DFT results

[HSEsol] TiVO4 (space group Pmn21): net magnetization = 0.17 μB/atom
[PBE+D3(BJ)] ZnSn3O4 (space group Pmm2): lattice parameter a = 3.812 Å, length of lattice vector b = 7.771 Å, c-axis length = 4.703 Å
[DFT (r2SCAN)] Ge3C (space group P2/m), neutral native C interstitial (C_i), cell size N_atoms = 32: average DOS within approximately ±0.4 eV of the Fermi level = 0.203 states/eV per atom
[DFT (r2SCAN)] In3Cd3ZnMg (space group P1) (remark: doubtful: it includes the strain energy of another functional's geometry): formation energy referenced to the Cm phases of Mg2Cd3In3 and Zn2Cd3In3 = 12.97 meV atom⁻¹
[DFT (PBEsol)] ordered GeS0.5Te0.5 (space group Cm), neutral Te-on-S antisite (Te_S) (site 1 of 2), cell size N_atoms = 32: theoretical maximum gap around the Fermi energy = 0.301 eV, theoretical HOMO-LUMO gap = 0.301 eV
[DFT (LDA)] graphite (C) (space group P63/mmc), sheet, 1 layer: cleavage energy E_cl = 0.19 J m⁻²
[HSE06@PBE] (100)-oriented MgGeO3 surface (space group C2/m), d_slab = 11.6 Å: theoretical E_gap = 3.38 eV [measured: bulk MgGeO3 (Pbca): optical gap 5.68 eV (polycrystal, 295 K, diffuse reflectance)]
[DFT (r2SCAN)] Mg3SSeTe (space group Imm2), As substitutional on S (As_S), substituted fraction x = 1/5: substitutional energy = 3.01 eV
[HSE06@PBE] ordered Ge0.2Si0.8C (space group Cm), neutral Ge-on-C antisite (Ge_C) (site 5 of 5), cell size N_atoms = 30: theoretical maximum gap around the Fermi energy = 1.670 eV, theoretical HOMO-LUMO gap = 1.670 eV
[PBE+D3] ordered InTe0.5Se0.5 (space group R3m), two-dimensional (2D) nanosheet, N = 2 layers (remark: doubtful): ionisation energy = 5.07 eV
[DFT (PBE)] (100)-oriented AgSrSeF surface (space group P4/nmm), d_slab = 6.3 Å: EA = 3.08 eV
[DFT (PBE)] (100)-oriented WTaN2 surface (space group Pmn2_1), d_slab = 9.2 Å (remark: doubtful: it includes the strain energy of another functional's geometry): specific surface energy = 1.27 J m⁻²
[DFT (PBE)] (111)-oriented Ge surface, film thickness: 13.1 Å, termination: H: E_surf with the bulk solid and H2 molecules as reference states = 0.310 J m⁻²
[DFT (PBEsol)] Cd2MgTe3 (space group Imm2): V/N = 33.9 Å³ per atom
[DFT (PBEsol)] (010)-oriented Mo2C surface (space group Pbcn), d_slab = 6.1 Å (remark: doubtful: it includes the strain energy of another functional's geometry): specific surface energy = 3.45 J m⁻²
[DFT (PBEsol)] zincblende ScN, Mg substitutional on Sc (Mg_Sc), doped with 3.7% magnesium: theoretical maximum gap around the Fermi energy = 2.347 eV, theoretical HOMO-LUMO gap = 0.000 eV [measured: undoped ScN (Fm-3m): band gap 0.9 eV]
[DFT (r2SCAN)] W3Nb (space group Cmmm), neutral W-on-Nb antisite (W_Nb), cell size N_atoms = 36: average outward displacement of the defect's nearest neighbors = -0.016 Å, max. displacement of host atoms = 0.018 Å
[HSE06@PBE] K2AuBi (space group Cmcm): theoretical E_gap = 1.40 eV
[DFT (PBE)] ordered Hf0.5Zr0.5O2 (space group I4_1/a): V/N = 11.4 Å³ per atom
[HSE06@PBE] MgZnO2 (space group P3m1), N substituting for O (next to 1 Mg and 3 Zn), under +2.4% of biaxial strain in the (0001) plane, 5.56% N: theoretical HOMO-LUMO gap = 1.819 eV, net magnetic moment of the simulation cell (spin only) = 1 Bohr magnetons, largest atomic spin magnetic moment = 0.238 Bohr magnetons
[DFT (PBE)] (001)-oriented AgCa surface (space group Cmcm), d_slab = 11.7 Å: specific surface energy = 0.65 J m⁻²
[DFT (PBEsol)] ordered In0.5Ga0.5Sb (space group Cm): average distance from In to its 4 nearest neighbors = 2.797 Å
[PBE+D3(BJ)] Sn8CuAu (space group C222): average DOS within approximately ±0.4 eV of the Fermi level = 0.432 states/eV per atom
[PET-MAD-S 1.6 (machine-learned potential)] ordered Hf0.25Zr0.5Ti0.25N (space group R3m), neutral interstitial B atom (B_i), 32-atom supercell, elemental reference states: formation enthalpy = 4.65 eV
[r2SCAN+rVV10] O3-type CrNaS2, P substitutional on S (P_S), substituted fraction x = 1/14: net magnetic moment of the simulation cell (spin only) = 20 Bohr magnetons, largest atomic spin magnetic moment = 2.809 Bohr magnetons
[MACE-MPA-0 (machine-learned potential)] ordered Si0.25Ge0.75O2 (space group P3): highest zone-center phonon frequency of the computed cell = 1092 1/cm
[HSE06@PBE] Janus SnSSe, two-dimensional (2D) nanosheet, N = 5 layers (remark: doubtful): ionisation energy = 5.72 eV
[optB88-vdW] CsSi (space group Cmcm), neutral Cs vacancy defect (Vac_Cs), cell size N_atoms = 36 (remark: doubtful): average DOS within approximately ±0.4 eV of the Fermi level = 0.513 states/eV per atom
[DFT (LDA)] Sn2InCuO6 (space group R3) (remark: doubtful: it includes the strain energy of another functional's geometry): E_f = -1.66 eV per atom
[DFT (PBE)] Ni3S2 (space group R32): theoretical E_gap = 0.00 eV [measured: band gap 0 eV (a metal, no gap)]
[DFT (PBE)] W2Ta, (10-10) thin film, approx. thickness: 8 Å, orientation: {211} (parent cubic basis), substitution: Nb for outermost W: mean nearest-neighbor separation = 2.692 Å, vertical distance between the top and bottom atoms = 6.401 Å, separation between a replacement atom and the closest atom in the rest of the thin film = 2.643 Å
[revPBE] (100)-oriented ZrCo2Si2 surface (space group I4/mmm), d_slab = 3.7 Å (remark: doubtful: it includes the strain energy of another functional's geometry): specific surface energy = 2.23 J m⁻²